DFT results

Within PBE, GaInO3 (R-3) is found to have a V/N of 11.8 Å³/atom. Experimentally, GaInO3 (P63/mmc) has a volume of 11.42 Å³/atom (diffraction).
Within SevenNet-0+D3(BJ) (machine-learned potential), AuAlSe2 (Pmn2_1) is found to have a V/N of 23.5 Å³/atom.
GeSi5 (Imm2) was studied in PBEsol, where its V/N equals 20.5 Å³/atom.
Ti3MoSi2C6 (C2) was studied in PET-OMAD-S (machine-learned potential), where its V/N equals 12.0 Å³/atom.
Ba4Y2ScInSe10 (Cm) was studied in PBEsol, where its V/N equals 28.5 Å³/atom.
TaP (P-6m2) was studied in PBE, where its V/N equals 16.0 Å³/atom.
Within SevenNet-l3i5 (machine-learned potential), In2Al3P2As3 (R3m) is found to have a V/N of 24.7 Å³/atom.
Within SevenNet-0 (machine-learned potential), SnGe3O8 (C2/m) is found to have a V/N of 10.4 Å³/atom.
Within PET-MAD-S 1.6 (machine-learned potential), ZnCdTe2 (P-4m2) is found to have a V/N of 31.7 Å³/atom.
Within PBEsol, Cd2HgSeTe2 (P3m1) is found to have a V/N of 32.3 Å³/atom.
Pd4SiGe3 (P2_1/m) was studied in r2SCAN, where its V/N equals 15.8 Å³/atom.
LaSO (Cmce) was studied in MACE-MPA-0+D3(BJ) (machine-learned potential), where its V/N equals 19.1 Å³/atom. In the lab, it shows a volume of 19.43 Å³/atom (diffraction).
gallium(III) telluride (Ga2Te3) (Cc) was studied in PBE, where its V/N equals 32.9 Å³/atom.
Within PET-OMAD-S (machine-learned potential), ScGaN2 (P3m1) is found to have a V/N of 12.8 Å³/atom.
lithium zinc phosphide (LiZnP) (F-43m) was studied in PBEsol+D3(BJ), where its V/N equals 14.7 Å³/atom. In experiments on it, the volume is 16.08 Å³/atom (diffraction).
germanium diselenide (GeSe2) (Fdd2) was studied in LDA, where its V/N equals 27.2 Å³/atom.
SnGeO4 (Pmn21) was studied in PBEsol, where its V/N equals 10.8 Å³/atom.
germanium (Ge) was studied in MACE-MPA-0 (machine-learned potential), where its V/N equals 23.4 Å³/atom. As measured, it has a volume of 22.64 Å³/atom (298 K, diffraction).
Within PET-MAD-S 1.6 (machine-learned potential), Na9SbP2 (Immm) is found to have a V/N of 22.4 Å³/atom.
TiSSe (P3m1) was studied in LDA, where its V/N equals 19.1 Å³/atom.
Within PBEsol, K3NaTe2O6 (P-3) is found to have a V/N of 18.1 Å³/atom.
TaGeSi (P3_212) was studied in PET-OMat-S (machine-learned potential), where its V/N equals 15.6 Å³/atom.
Within r2SCAN+D4, In2GaAlAs4 (Pmm2) is found to have a V/N of 25.2 Å³/atom.
Within SevenNet-l3i5 (machine-learned potential), Au2Ge (I41/amd) (remark: doubtful) is found to have a V/N of 20.1 Å³/atom.